DFT results

gamma-ZrH was studied in r2SCAN, where its volume equals 13.1 A^3/atom. Experimentally, it has a volume of 13.01 Å³/atom (diffraction).
orthorhombic C1 N2 Nb3 in Immm, no. 71 was studied in PET-OMat-S (machine-learned potential), where its volume equals 11.3 A^3/atom.
Within PET-MAD-S 1.6 (machine-learned potential), orthorhombic Hf2 Mo9 Ti1 in Immm, no. 71 is found to have a Voigt–Reuss–Hill shear modulus of 84.56 GPa, an E_VRH of 219.5 GPa, a frequency of the highest optical mode at Γ in the computed cell of 265.4 cm-1, a mixing energy relative to TiMo3 and HfMo3 in the Immm structure of 4.675 meV per atom, an isotropic Poisson ratio (VRH) of 0.298 and a polycrystalline longitudinal elastic wave velocity v_l of 5.258 km s⁻¹.
Neutral antisite In on the Al sublattice (site 1 of 4) in triclinic Al4 In2 N3 P3 in P1, no. 1 (periodic cell with 24 atoms) was studied in PBEsol, where its mean density of states in a window of roughly ±0.4 eV centred on E_F equals 0.144 states/eV per atom.
A Pd substitutional on Rh in tetragonal Cr1 Pt1 Rh2 in P4/mmm, no. 123 (1 out of 16) was studied in r2SCAN+rVV10, where its mean density of states in a window of roughly ±0.4 eV centred on E_F equals 1.036 states/eV per atom, its degree of spin polarisation around E_F equals 33.18 %, its total magnetization of the cell equals 16.33 μ_B and its largest local spin magnetic moment μ_spin equals 2.866 μ_B.
A neutral Mg vacancy in Mg2ScZn9 in C2/m (36-atom cell, from the pure elements) was studied in LDA (remark: doubtful: it includes the strain energy of another functional's geometry), where its formation energy E_f equals 1.41 eV.
Within r2SCAN, the tetragonal Ag1 Ba1 F1 S1(100) surface in P4/nmm, no. 129 (8.4 Å thick) is found to have a VBM depth below vacuum of 4.04 eV.
Within vdW-DF, a thin film exposing the (110) face of In3 Zr5 (film thickness ca. 8 Å, Miller indices {101} in the underlying tetragonal lattice, Sn substitution at the outermost In positions) is found to have a workfunction of 3.66 eV.